Calculated properties

| Formula | Space group | experiment | Theory | G [GPa] | Young's modulus of elasticity [GPa] |
|---|---|---|---|---|---|
| Hf2Nb3AlGeSi2 | Pnma, No. 62 | - | r2SCAN meta-GGA | 104 | 258 |
| AlPoI | Pmn21, No. 31 | - | r²SCAN+rVV10 | 9 | 22 |
| Ta2NbW6Os | P4/mmm, No. 123 | - | r2SCAN meta-GGA | 132 | 344 |
| NaLa2Th3 | P-3m1, No. 164 | - | r2SCAN meta-GGA | 16 | 41 |
| BaSc8SnSb4Te5 | P2/m, No. 10 | - | r2SCAN meta-GGA | 27 | 69 |
| Cs2InAlO4 | I-4 | - | r2SCAN meta-GGA | 24 | 64 |
| Ac2Si2S7 | P-1 | - | r2SCAN meta-GGA | 21 | 55 |
| HfTa2C3 | P4/nmm, No. 129 | - | r2SCAN meta-GGA | 222 | 535 |
| BaSr3In2O6Cl2 | P21, No. 4 | - | r²SCAN+rVV10 | 40 | 103 |
| Cu6SnWS8 | P-4m2, No. 115 | - | r2SCAN meta-GGA | 26 | 70 |
| YCuS2 | Pnma, No. 62 | - | r²SCAN+rVV10 | 32 | 85 |
| MgBeH4 | Pnma, No. 62 | - | r2SCAN meta-GGA | 28 | 67 |
| CuAu8As | P-31m, No. 162 | - | GGA-PBEsol | 22 | 64 |
| Ta6Ru6AsTe23 | Cm, No. 8 | - | r2SCAN meta-GGA | 15 | 38 |
| Y8Ir | P-3m1, No. 164 | - | GGA-PBEsol | 20 | 52 |
| LiIr2Sn2Ge2 | R-3m, No. 166 | - | r2SCAN meta-GGA | 36 | 99 |
| Bi4AuTe3 | R-3m, No. 166 | - | r²SCAN+D4 | 14 | 38 |
| Zr2Co3Si | R-3m, No. 166 | - | r2SCAN meta-GGA | 98 | 252 |
| molybdenum mononitride | Pnma, No. 62 | MoN (P63mc): shear modulus 190 GPa (ultrasonic sound velocities) | r2SCAN meta-GGA | 223 | 552 |
| Lu2Ni2O7 | Imma, No. 74 | - | r²SCAN+U | 123 | 310 |
| CaCu4P2 | P42/mnm, No. 136 | - | GGA-PBEsol | 63 | 161 |
| CoZr7Br6 | R-3 | - | r2SCAN meta-GGA | 15 | 39 |
| Zr4Hg2C3 | P-3m1 | - | r2SCAN meta-GGA | 68 | 176 |
| KY2PaO6 | P-3m1, No. 164 | - | r²SCAN+rVV10 | 58 | 149 |
| Au4Bi2Sb3 | P63/mmc, No. 194 | - | r²SCAN+D4 | 18 | 51 |
| NaAlSe2 | I4/mcm, No. 140 | - | r²SCAN+rVV10 | 16 | 41 |
| AgAl31O48 | R3, No. 146 | - | r2SCAN meta-GGA | 157 | 390 |
| Cs2Rb2(BF4)2Te | R-3m, No. 166 | - | r2SCAN meta-GGA | 2 | 6 |
| cubic calcium metasilicate perovskite | - | - | GGA-PBEsol | 163 | 396 |
| Ni7Ti9O24 | R3, No. 146 | - | r2SCAN meta-GGA | 73 | 193 |
| AgCu2NbTe4 | P-42m, No. 111 | - | r2SCAN meta-GGA | 18 | 45 |
| Zr2Si2AsSe | P4/nmm | - | r2SCAN meta-GGA | 78 | 191 |